First-principles data

PBEsol predicts that HfNi₄Au (No. 216) has an E_form of -0.47 eV per atom.
HSE06 predicts that Si₂Se (No. 59) has a calculated minimum vertical gap between the valence and conduction bands of 0.19 eV.
r2SCAN+rVV10 predicts that Mg2In6Sn (Fmmm) has a total magnetic moment per atom of 0.00 μB/atom.
PBEsol predicts that a (012)-oriented UMoC₂ surface (No. 62) has a surface energy γ of 3.01 J/m2.
an estimate of Ce³⁺'s light (r2SCAN+U ΔSCF and a learned potential's force constants, scaled to measurement) gives yttrium aluminium monoclinic (Y₄Al₂O₉) an estimated photon energy of 5d → 4f emission from trivalent cerium of 2.96 eV.
the study of doping limits (r2SCAN, against HSE06's band edges) gives Lu2GeO5 (C2/c) a depth of the n-type pinning level below the bottom of the conduction band of 1.07 eV and a p-type Fermi-level pinning energy above the valence-band maximum of 1.22 eV.
r2SCAN with independent particles and HSE06's gap gives Mg₁₅SnB₁₄₄N₁₆ (No. 160) (gap: HSE06, wavelength: 589, thickness: 500) a variation of the optical absorption onset with polarisation of 0.42 eV, an α(589 nm) of 1.05 per μm, a theoretical maximum solar cell efficiency for a film 500 nm thick of 15.1 % and a high-frequency dielectric constant ε_∞ in the independent-particle approximation of 7.26.
r2SCAN predicts that CaYAlO₄ (No. 63) has a total magnetic moment per atom of 0.00 μB/atom.
r2SCAN gives Sr₂Pt₂Cu (No. 71) an E_form of -0.72 eV per atom.
G0W0 with the Bethe-Salpeter equation (from r2SCAN) predicts that cubic double perovskite Ba₂HoTaO₆ (remark: 4f levels left out) has a calculated G0W0+BSE optical gap of 4.90 eV, a lowest direct exciton energy (G0W0+BSE) of 4.90 eV and a calculated E_b of the optical-gap exciton of 0.66 eV.
r2SCAN, against HSE06's band edges gives the Tl_Ca defect in rankinite (Ca₃Si₂O₇) a position of the defect's donor level below E_CBM of 3.70 eV, an acceptor ionisation energy (E_A − E_V) of 2.47 eV and a deepest defect level measured from the nearest band edge of 2.47 eV.
r2SCAN gives Sc₃Os₂Tl (No. 123) a bulk modulus B_0 of 117 GPa.
rev-vdW-DF2 predicts that NdIrI (No. 166) has a volumetric mass density of 8.29 g/cc, a formation energy with respect to competing phases of -10 meV per atom and a N(E_F) of 0.30 per eV per atom.
r2SCAN predicts that Ba₈Sr₂Au₃IrO₁₆ (No. 25) has a volume of 17.1 Å³ per atom.
r2SCAN gives HfO2 (P42/nmc) a modulus of elasticity in shear of 63.9 GPa and a modulus of elasticity in tension of 173 GPa. Measurements on HfO2 (P21/c) find a shear modulus of 109.2 GPa (powder, sonic resonance at room temperature) and a Young's modulus of 283.6 GPa (powder, sonic resonance at room temperature).
r2SCAN gives a (01-15)-oriented Er₃Ni₇Be₂ surface (No. 166) (NM calculation) a surface energy γ of 1.92 J/m2.